1. TiIn2MgN4(11-20) slab (space group P-6m2, hexagonal), 3.5 Å film: DFT (PBE) theoretical bandgap 0.6 eV
2. ordered Al0.25Ga0.75N (space group P3m1, trigonal): PBE+D3(BJ) theoretical bandgap 2.4 eV; vs lab value: Al0.25Ga0.75N (alloy): optical gap = 4.2 eV (film, nanostructure, 10 K, approximate absorption edge, waveguide layer in GaN quantum dot heterostructure, photoluminescence excitation)
3. ordered Ga0.6Al0.4Sb (space group Imm2, orthorhombic): DFT (PBEsol) theoretical bandgap 0.5 eV; vs lab value: Ga0.6Al0.4Sb (alloy, F-43m): band gap = 1.16 eV (300 K, cast ingot, p-type 8.6e17 to 2.8e18 cm-3, optical)
4. ordered Ge0.5Si0.5O2 (space group C2, monoclinic): PBEsol0 theoretical bandgap 6.6 eV
5. SbGaSe2Te, sheet: HSE06 hybrid DFT theoretical bandgap 0.5 eV
6. low cristobalite (SiO2), (001) facet, 5.3 Å film: HSE06 hybrid DFT theoretical bandgap 5.0 eV; vs lab value: bulk SiO2 (phase not stated): band gap = 9.0 eV (300 K)
7. InS (space group P63/mmc, hexagonal), two-dimensional crystal, 3 layers: PBE+D3(BJ) theoretical bandgap 1.2 eV; vs lab value: bulk InS (orthorhombic, Pnnm): band gap = 2.07 eV (4.2 K)
8. Sc2AlIn3N6 (space group P1): DFT (PBE) theoretical bandgap 1.7 eV
9. 2H-ScCuO2(11-20) slab (space group P63/mmc, hexagonal), 4.8 Å film: DFT (PBE) theoretical bandgap 2.1 eV; vs lab value: bulk ScCuO2 (phase not stated): optical gap = 3.3 eV
10. Sb2S3 (space group C2/m): r2SCAN meta-GGA theoretical bandgap 1.0 eV; vs lab value: Sb2S3 (Pnma): band gap = 1.78 eV (direct)
11. diamond cubic Si (space group Fd-3m, cubic): PBEsol0 theoretical bandgap 1.9 eV; vs lab value: band gap = 1.09 eV (pure)
12. W3MoSe2Te6 (space group Pmm2, orthorhombic): DFT (PBE) theoretical bandgap 0.7 eV
13. Nb4PBr(110) slab (space group P4mm, tetragonal), 4.8 Å film: DFT (PBE) theoretical bandgap 0.0 eV
14. PtS2 (space group P-3m1, trigonal), two-dimensional crystal, 2 layers: PBE+D3(BJ) theoretical bandgap 0.8 eV; vs lab value: PtS2 (1T layered, P-3m1): band gap = 1.03 eV (few layers, film, 3.8 nm, 77 K, STS)
15. CdZn2Mg3S3Se3 (space group P31m, trigonal): HSE06@PBE theoretical bandgap 2.8 eV
16. hexagonal La2O3 (space group P-3m1), (0001) surface, 12.4 Å film: r2SCAN+D3(BJ)-ATM theoretical bandgap 4.4 eV; vs lab value: bulk La2O3 (P-3m1): band gap = 6.0 eV (indirect, approximate)
17. TiMoS4 (space group Cm), sheet, 2 layers: DFT (PBE) theoretical bandgap 0.0 eV
18. ordered InTe0.5S0.5(100) slab (space group Pmn21, orthorhombic), 8.4 Å film: HSE06 hybrid DFT theoretical bandgap 1.4 eV
19. Ga2In4Se3S3, two-dimensional crystal: DFT (PBE) theoretical bandgap 1.5 eV
20. Sr2PdO3 (space group Immm), (001) surface, 6.4 Å film: r2SCAN meta-GGA theoretical bandgap 0.6 eV
21. InP, thin film exposing the (110) face, about 8 Å thick, with As for the outermost P: DFT (PBE) theoretical bandgap 1.1 eV
22. CdI2 (space group R-3m, rhombohedral), two-dimensional crystal, 3 layers: LDA (VWN) theoretical bandgap 2.1 eV; vs lab value: CdI2 (P63mc): band gap = 3.2 eV (an indirect gap, at an unstated temperature, by optical absorption, on a single crystal)
23. FeSi-type OsSi (space group P213): DFT (PBE) theoretical bandgap 0.5 eV; vs lab value: band gap = 0.34 eV (direct)
24. ScTe2Sb3Se (space group R3m): DFT (PBEsol) theoretical bandgap 0.0 eV